Simulation summary

DFT (PBE) predicts that HgSiNSb in P3m1 has an elastic modulus C$_{44}$ of 13.01 GPa, a Hill-averaged Poisson ratio of 0.325, a polycrystalline longitudinal sound velocity of 3.682 km s⁻¹, a polycrystalline transverse sound velocity of 1.875 km s⁻¹ and a Debye temperature (elastic) of 222.4 K. DFT (PBEsol) predicts that ScTlS$_2$ in P6$_3$/mmc (+2% equibiaxial strain in (0001)) has a unit-cell parameter a of 3.803 angstrom, a length of lattice vector c of 14.55 angstrom, a D$_{calc}$ of 5.713 g/cc, an average nearest-neighbor distance ⟨d$_{NN}$⟩ of 2.734 angstrom, a shortest Sc–neighbor distance in the first coordination shell of 2.596 angstrom and a distance from Sc to its farthest first-shell neighbor of 2.596 angstrom. As measured, unstrained ScTlS2 (P63/mmc) has a = 3.761, c = 14.942 Å (powder). DFT (LDA) predicts that Ca2Mg4PBi3 in Cm has a reciprocal of the direction-averaged inverse hole effective mass of 0.140 m_0. DFT (LDA) predicts that Bi$_6$AuGa$_3$In$_2$ in P3m1 has a formation energy of 0.09 eV per atom.